Calculated properties

When Br3 Cl3 Cs2 Li4 (I222) is calculated with DFT (PBEsol) (remark: doubtful), the directionally averaged hole effective mass (harmonic mean) is 2.066 m_e.
When the rubidium calcium zinc fluoride Rb2CaZnF6 (Fm-3m) (fixed Rb2CaCdF6 cell) is calculated with r2SCAN+D3(BJ), the total (electronic + ionic) dielectric constant is 11.
We ran DFT-LDA on As1 Bi1 Ca1 O6 (P312) and found that its directionally averaged hole effective mass (harmonic mean) is 3.448 m_e, its VRH shear modulus G is 54.30 GPa, its VRH Young's modulus is 140.5 GPa, its elastic constant C11 is 251.8 GPa and its elastic constant C12 is 127.9 GPa.
We ran DFT-LDA on NiAsSe (Pmn21) and found that its average volume per atom is 16 Å³ per atom. Measurements on NiAsSe (P213) find a volume of 16.66 Å³/atom (diffraction).
We ran DFT (PBEsol) on the Mg-Y-Sc compound Mg2Y3Sc (P4/mmm) (+3% strain applied along the [100] axis) (remark: without LO-TO splitting) and found that its top zone-centre optical mode is 224 cm^-1.
When Hf1 Se2 Te2 W1 (P-6m2) (fixed VWSe2Te2 cell) is calculated with DFT-LDA, the electronic density of states near the Fermi level (within about 0.2 eV) is 0.669 states/eV per atom.
When the niobium iridium germanide NbIrGe (F-43m) (fixed NbIrSn cell) is calculated with WC, the calculated smallest valence-to-conduction band gap at the same k-point is 1.124 eV.
When ordered FrBa0.5Sr0.5F3 (Fm-3m) (biaxially strained by -1% in the (111) plane) is calculated with DFT (PBEsol), the lowest optical phonon frequency at Γ (imaginary shown as negative) is -73.96 cm^-1.
We ran r2SCAN+rVV10 on S2 Se4 Sn3 (P3m1) and found that its calculated Eg is 0.9 eV.
When ScInNb2S8 (P2) is calculated with r2SCAN+D3(BJ)-ATM (remark: doubtful: the cell and its end members may not have kept one structure), the enthalpy of mixing ΔH_mix from the P2/c end members ScNbS4 and InNbS4 is 5.474 meV/atom.
We ran DFT (PBEsol) on ordered CaAuSb0.75As0.25 (Imm2) (remark: without LO-TO splitting) and found that its top zone-centre optical mode is 203 cm^-1.
We ran MACE-MPA-0 (machine-learned potential) on the La-Ag-In compound La2AgIn3 (P3m1) (at p = 1.5 GPa) (remark: without LO-TO splitting) and found that its top zone-centre optical mode is 153 cm^-1.
We ran r2SCAN meta-GGA on ordered Sc0.5In0.25Al0.25N (Cm) and found that its lattice constant a is 10.45 angstrom, its b-axis lattice constant is 3.146 angstrom, its unit cell dimension c is 5.430 angstrom, its density ρ is 5.429 g/cm^3, its ⟨dNN⟩ is 2.162 angstrom and its β (conventional cell) is 99.58 degrees.
When SrPdSb (P-6m2) (+3% uniaxial strain along [1-100]) is calculated with r2SCAN meta-GGA, the average volume per atom is 27 Å³ per atom.
When the calcium iron oxide Ca2FeO3 (P-3m1) is calculated with r2SCAN meta-GGA, the average volume per atom is 12 Å³ per atom.
We ran mBJ on SiGe7 (P-4m2) (at 2 GPa) and found that its calculated smallest valence-to-conduction band gap at the same k-point is 1.158 eV.
When Ni5Sn (C2/m) is calculated with DFT (PBEsol), the average volume per atom is 12 Å³ per atom.
When 2H-WSe2 is calculated with GW (G0W0@HSE06), the calculated smallest valence-to-conduction band gap at the same k-point is 2.067 eV. Experiment gives WSe2 (P63/mmc) a smallest direct gap of 1.69 eV (0 K, reflectance of the A exciton).
When the sodium silver zirconium selenide NaAg3ZrSe4 (P-43m) is calculated with r2SCAN meta-GGA, the total (electronic + ionic) dielectric constant is 7.
When the cesium mercury sulfide Cs2HgS2 (I4/mmm) is calculated with PET-OMat-S (machine-learned potential), the elastic constant C44 is 2.35 GPa and the Hill-averaged Poisson ratio is 0.322.
We ran rev-vdW-DF2 on the hafnium antimonide Hf3Sb (Pm-3m) and found that its average volume per atom is 21 Å³ per atom.
When K3 O1 Rb3 Te2 (Fmm2) is calculated with r2SCAN meta-GGA, the calculated Eg is 1.8 eV.
When Hf2WSe2Te4 (P3m1) is calculated with HSE06 hybrid DFT, the calculated Eg is 0.0 eV.
We ran DFT (PBEsol) on the magnesium silver chloride MgAgCl3 (P-31m) and found that its average volume per atom is 23 Å³ per atom.